Simulation summary

We ran r2SCAN meta-GGA on orthorhombic Ta-Ir compound TaIr₂ in Cmmm and found that its formation energy is -0.72 eV/atom.
We ran r2SCAN meta-GGA on trigonal Co-Pd-Ni compound Co₄PdNi in P3m1 and found that its formation energy is 0.04 eV/atom.
We ran DFT-LDA on Cs4BeAsP in R3m and found that its formation energy is -0.44 eV/atom.
We ran HSE06+D3(BJ) on InSbSSe2 in P3m1 (remark: doubtful: it includes the strain energy of another functional's geometry) and found that its formation energy is -0.48 eV/atom.
When tetragonal W-Fe-Pt compound WFePt₂ in P4/mmm is calculated with MS-PBEl (remark: doubtful: it includes the strain energy of another functional's geometry), the formation energy is -0.32 eV/atom.
We ran SevenNet-l3i5 (machine-learned potential) on cubic CuAgB₂C₈N₈ in F4̄3m and found that its formation energy is 0.19 eV/atom.
When tetragonal zirconium titanium nitride Zr₅Ti₂N₇ in I4/mmm is calculated with GAM (remark: doubtful: it includes the strain energy of another functional's geometry), the formation energy is -1.00 eV/atom.
When monoclinic K₄AuCuAsP in Cm is calculated with HSE06 hybrid DFT, the formation energy is -0.48 eV/atom.
We ran PET-MAD-S 1.6 (machine-learned potential) on Ti3Pd4Sb4 in I-42m and found that its formation energy is -0.62 eV/atom.
When LaSnSbO6 in P312 is calculated with MACE-MPA-0 (machine-learned potential), the formation energy is -2.33 eV/atom.
We ran r2SCAN+D3(BJ) on tetragonal bismuthyl chloride and found that its formation energy is -1.49 eV/atom. Experiment gives BiOCl (P4/nmm) a formation enthalpy of -366.9 kJ/mol (298.15 K).
We ran r2SCAN meta-GGA on rhombohedral Cs-Rb-Hg-Bi compound Cs₂Rb₂HgBi₂ in R3̄m and found that its formation energy is -0.52 eV/atom.
We ran SevenNet-0 (machine-learned potential) on NbPd12Al3 in P4/mmm and found that its formation energy is -0.59 eV/atom.
We ran r2SCAN meta-GGA on monoclinic silver thallium telluride AgTl₃Te₂ in P2₁/c and found that its formation energy is -0.32 eV/atom. When it is measured, the formation enthalpy is -149.1 kJ/mol (298 K, EMF).
When monoclinic La₅YC₃Se₃ in Cm is calculated with r2SCAN meta-GGA, the formation energy is -1.28 eV/atom.
We ran r2SCAN meta-GGA on monoclinic Cu₄CoSi₂S₇ in C2 (remark: not the ground state) and found that its formation energy is -0.59 eV/atom.